ScIn$_3$O$_6$ [R3, No. 146] | PBEsol (remark: doubtful) | hole conductivity effective mass (directional harmonic mean) 1.990 m_e
anatase-type ZrO2 [I41/amd] | PBE | mean atomic volume 15 Å3/atom; vs measured: ZrO2 (P21/c): volume 11.70 Å³/atom (diffraction)
W$_2$PtCuAl$_8$ [P4/mmm, No. 123], neutral W vacancy (V$_{W}$) (next to 8 Al and 2 Pt), 24-atom host supercell, chemical potentials taken from the elemental phases | PBEsol | defect formation enthalpy ΔH$_f$ 2.3 eV
ordered MgHfZr$_{0.5}$Ti$_{0.5}$O$_5$ [Cm, No. 8] | PBEsol (remark: doubtful) | m$_e$* 5.31 m_e
GeSiC(11-20) [P3m1, No. 156], thickness t = 10.0 Å | PBEsol | CBM depth below vacuum 4.5 eV
ordered Hf$_{0.5}$Zr$_{0.5}$O$_2$ [P2$_1$/m, No. 11] | HSE06@PBE | theoretical band gap E$_g$ 6.3 eV
1T-SnSe2 [P-3m1], sheet, 2 layers | r2SCAN+rVV10 | CBM depth below vacuum 5.3 eV; vs measured: SnSe2 (P-3m1): electron affinity 5.18 eV (n-type)
FeCo$_4$Ni$_3$ [P3m1, No. 156] | PBEsol | density of states N(E) averaged over approximately E$_F$ ± 0.4 eV 1.204 states/eV per atom | electron spin polarization in an energy window around E$_F$ -51.36 % | largest local spin magnetic moment μ$_{spin}$ 2.136 Bohr magnetons
BaAlBTiO6 [R3] | MACE-MPA-0 (machine-learned potential) | formation energy per atom -3.0 eV/atom
Li$_2$Ga [Cmcm, No. 63], neutral Ga-on-Li antisite (Ga$_{Li}$) (8-fold site), 36 atoms/cell | r²SCAN | density of states N(E) averaged over approximately E$_F$ ± 0.4 eV 0.201 states/eV per atom
TaNbMo2Co8 [P3m1], Cr substituting for Mo (next to 12 Co, 3 Mo and 1 Ta), 1 in 6 | r²SCAN | density of states N(E) averaged over approximately E$_F$ ± 0.4 eV 1.154 states/eV per atom | electron spin polarization in an energy window around E$_F$ -21.19 % | total spin magnetic moment of the cell 38.02 Bohr magnetons | largest local spin magnetic moment μ$_{spin}$ 2.662 Bohr magnetons
Ge3Si [R3m], (11-20) surface, 5.9 Å film, hydrogen-capped | HSE06@PBE | ionization energy 5.0 eV
LaAlH6 [R-3m], (11-20) surface, 12.9 Å film | PBE | theoretical lowest direct bandgap 2.780 eV
V$_3$Co$_2$NiSi$_3$ [P3m1, No. 156], neutral Si vacancy (Vac$_{Si}$) (next to 1 Co and 3 Ni), 36 atoms/cell | r2SCAN+rVV10 | density of states N(E) averaged over approximately E$_F$ ± 0.4 eV 0.519 states/eV per atom | electron spin polarization in an energy window around E$_F$ 29.16 % | total spin magnetic moment of the cell 4.408 Bohr magnetons | largest local spin magnetic moment μ$_{spin}$ 1.051 Bohr magnetons
argutite (GeO$_2$), (1 1 0) facet, thickness t = 12.5 Å | PBEsol | nearest-neighbor distance averaged over all atoms 1.858 Å | slab thickness between the outermost nuclei 12.04 Å | closest atom–atom distance 1.812 Å
ordered Li$_2$AuSi$_{0.5}$Sn$_{0.5}$ [R3m, No. 160], neutral Au vacancy (V$_{Au}$) (11-fold site), 32-atom host supercell, chemical potentials taken from the elemental phases | PBEsol | defect formation enthalpy ΔH$_f$ 1.8 eV